DFT results

Mo₂PtNi in Pmm2 by PBEsol → ΔE_f -0.19 eV per atom
RbScIn₂Cl₆ in R3 by WC (remark: doubtful: it includes the strain energy of another functional's geometry) → ΔE_f -1.59 eV per atom
HfNi₂As₂ in P3̄m1 by r2SCAN+rVV10 → ΔE_f -0.64 eV per atom
gadolinium orthogallate in R3̄c by r²SCAN → ΔE_f -2.90 eV per atom
PtSn₂S₅Se in P3m1 by rVV10 → ΔE_f -0.46 eV per atom
SrScPd₂Al in I4̄m2 by MS1 → ΔE_f -0.73 eV per atom
Zn₄SSe₂Te in P4/mmm by LDA (remark: doubtful: it includes the strain energy of another functional's geometry) → ΔE_f -0.34 eV per atom
GaB₂NSb₂ in P3m1 by PBEsol → ΔE_f 0.17 eV per atom
CaCu₂Zn₂ in I4/mmm by HSE06 → ΔE_f -0.14 eV per atom
PtCuAg₂ in P4mm by RPA@r2SCAN → ΔE_f -0.02 eV per atom
TiIr₂ in Cmmm by rVV10 (remark: doubtful: it includes the strain energy of another functional's geometry) → ΔE_f -0.72 eV per atom
Mg₃RuNi₂In₃ in P6̄2m by r2SCAN+rVV10 → ΔE_f -0.03 eV per atom
tungsten mononitride in P6₃mc by SG4 → ΔE_f -0.33 eV per atom [measured: WN (δ, WC-type, P-6m2): formation enthalpy -24.5 kJ/mol (298 K)]
TiIr₂Ga in I4/mmm by HSE06 → ΔE_f -1.01 eV per atom
AgCd₂GaSe₂S₂ in Fmm2 by MACE-MPA-0 (machine-learned potential) → ΔE_f -0.56 eV per atom
Ti₂NbMoSi₄ in Pmm2 by PET-OMat-S (machine-learned potential) → ΔE_f -0.38 eV per atom
tetradymite-type Te₂Bi₂Se in R3̄m by r2SCAN+D3(BJ) → ΔE_f -0.34 eV per atom [measured: formation enthalpy -102 kJ/mol, or -0.211 eV per atom (at 298 K, by electromotive force measurements)]
tetragonal lanthanum vanadate by revTPSS (remark: doubtful: it includes the strain energy of another functional's geometry) → ΔE_f -2.95 eV per atom
InAl2As2Sb in Cm by MACE-MPA-0 (machine-learned potential) → ΔE_f -0.27 eV per atom
TiPtCu₂ in P4/mmm by LDA → ΔE_f -0.28 eV per atom
Be₄Mg₃Se₂Te₅ in R3m by PBEsol → ΔE_f -0.58 eV per atom
La3GaO in Pm-3m by WC → ΔE_f -1.43 eV per atom
Rh₃P₂ in P4̄m2 by r2SCAN+SOC → ΔE_f -0.75 eV per atom
BaAuZnGe₂ in I4mm by r2SCAN+SOC → ΔE_f -0.46 eV per atom
LiAuTe₂ in P3m1 by LDA → ΔE_f -0.16 eV per atom
Hf2S4Br3Cl in P1 by LDA → ΔE_f -1.60 eV per atom
CsAuS₂ in P4/mbm by BEEF-vdW → ΔE_f -0.63 eV per atom
Hg₃Se₂Te in Pmm2 by LDA → ΔE_f -0.17 eV per atom
Rb₂LuGaBr₃Cl₃ in P1 by LDA (remark: doubtful: it includes the strain energy of another functional's geometry) → ΔE_f -1.90 eV per atom
CoNi₂Zn₃ in P4/mmm by HSE06 → ΔE_f -0.05 eV per atom
LiFeCl₄ in Cmmm by r²SCAN (remark: doubtful: it relaxed to a cell whose proportions differ from the given one's by over 8%) → ΔE_f -1.38 eV per atom
Hf₂B in R3̄m by r²SCAN → ΔE_f -0.51 eV per atom